First-principles data

rhombohedral Lu4Pt2CoNiSb4 [R3m, #160] by MACE-MPA-0 (machine-learned potential) => volume per atom 21.7 Å³ per atom
GaSb by r²SCAN => volume per atom 28.8 Å³ per atom
rhombohedral Zr3Ge3N8 [R-3m, #166], neutral vacant Zr site (6-fold site), 28-atom cell, from the pure elements by PBE (remark: doubtful: it includes the strain energy of another functional's geometry) => E_f 10.14 eV
tetragonal Hf2SnSiO8 [I-4m2, #119] by PBEsol => unit-cell parameter a 6.681 angstrom, unit-cell parameter c 6.361 angstrom
cubic NiP3 [Im-3, #204], neutral vacant Ni site, 32-atom cell, Ni-rich by LDA (remark: doubtful: it includes the strain energy of another functional's geometry) => E_f 3.01 eV
(010) orthorhombic PtGe2 surface [Pnnm, #58], 6.2 Å film by LDA => work function Φ 4.87 eV
rhombohedral NiPt [R-3m, #166] by EAM (force field) => volume per atom 12.7 Å³ per atom
ZrRuP [Pnma] by PBEsol => volume per atom 15.0 Å³ per atom
orthorhombic GeS [Pnma, #62], two-dimensional crystal, 3 layers by rev-vdW-DF2 => VBM depth below vacuum 5.09 eV [experiment: GeS (orthorhombic (GeS-type, Pnma)): ionisation energy 5.7 eV (photoemission)]
(110) elpasolite Cs2NaInCl6 surface, 11.1 Å film by PBEsol => VBM depth below vacuum 6.84 eV
trigonal Se [P3121, #152], Cl substitutional, under -2.25% of biaxial strain in the (0001) plane, 1 in 27 by r²SCAN => theoretical highest occupied to lowest unoccupied eigenvalue gap 0.000 eV
trigonal Cs3SnPb2Br9 [P-3m1, #164] by r²SCAN => orientationally averaged effective hole mass (harmonic average) 0.139 m0
(100) orthorhombic HgLiTe surface [Pnma, #62], 7.8 Å film by PBE => electron affinity (EA) 3.53 eV
TaTi [Pm-3m] by PBE => volume per atom 17.5 Å³ per atom
tetragonal CdInGaSe4 [I-4, #82] by PBE => orientationally averaged effective hole mass (harmonic average) 0.300 m0, GH 16.54 GPa, Young's modulus E in the Hill approximation 41.46 GPa, C11 41.36 GPa, C12 21.67 GPa, C13 21.01 GPa
monoclinic Sr2HfSnO6 [C2/m, #12], neutral vacant O site (4-fold site), 30-atom cell, from the pure elements by MACE-MPA-0 (machine-learned potential) => E_f 5.02 eV
hexagonal TiNiCd [P-62m, #189], neutral vacant Ti site, 27-atom cell by PBEsol => electronic DOS in a window of about ±0.4 eV centered on the Fermi energy 0.985 states/eV per atom, spin polarization near the Fermi level 0.48 %, cell spin magnetic moment 0.117 μB, highest spin moment of any atom 0.051 μB
(010) orthorhombic TiIrSi2 surface [Pmc21, #26], 9.3 Å film by r2SCAN+rVV10 => electronic DOS in a window of about ±0.2 eV centered on the Fermi energy 0.618 states/eV per atom
orthorhombic Al3AsP2 [Cmc21, #36] by PBE (remark: doubtful) => average electron effective mass 0.32 m0
In2PSb [P-4m2] by LDA => theoretical highest occupied to lowest unoccupied eigenvalue gap 0.000 eV
Sc2SnO5, film, in (001) orientation,, about 10 Å thick (on the ordered crystal's own axes), with Se for the outermost O by PBE => electron affinity (EA) 5.35 eV
BAlN2 [Pmn21], (100) surface, 12.7 Å film by PBE0@PBE => electron affinity (EA) 1.55 eV
tetragonal BaAgNiP2 [I-4m2, #119] by LDA (remark: without LO-TO splitting) => highest Γ-point phonon frequency 345 cm^-1
CeSn3, film, in (111) orientation,, about 8 Å thick by LDA => theoretical band gap Eg 0.00 eV
InGaSbBi [R3m], (11-20) surface, 4.5 Å film by PBE+D3(BJ) (remark: doubtful: it includes the strain energy of another functional's geometry) => γ_surf 0.42 J m⁻²
cubic NiSi2 [Fm-3m, #225] by PBEsol => unit-cell parameter a 5.391 angstrom, theoretical density 4.870 g/cm³, average distance from each atom to its closest neighbor 2.334 angstrom, closest atom–atom distance 2.334 angstrom [experiment: a = 5.406 Å (cubic Fm-3m, diffraction), density 4.83 g/cm³]
rhombohedral GaP [R-3m, #166], neutral interstitial P, 28-atom cell, Ga-rich by PET-OMat-S (machine-learned potential) => E_f 3.30 eV
(100) ThCr2Si2-type BaNi2As2 surface, 4.1 Å film by PET-OMat-S (machine-learned potential) => γ_surf 0.54 J m⁻²
(010) β-Ga2Se3 surface, 11.7 Å film by PBEsol => average distance from each atom to its closest neighbor 2.379 angstrom, distance between the top and bottom atomic planes of the slab 10.12 angstrom, closest atom–atom distance 2.324 angstrom
(010) orthorhombic TiNbAl4 surface [Amm2, #38], 5.9 Å film by PBEsol => electronic DOS in a window of about ±0.2 eV centered on the Fermi energy 0.771 states/eV per atom
Hg4ZnTe5 [R3m] by LDA => theoretical band gap Eg 0.00 eV
rhombohedral InSbSeTe2 [R3m, #160], two-dimensional crystal, 1 layer by LDA (remark: doubtful: it includes the strain energy of another functional's geometry) => formation energy per atom -0.18 eV atom⁻¹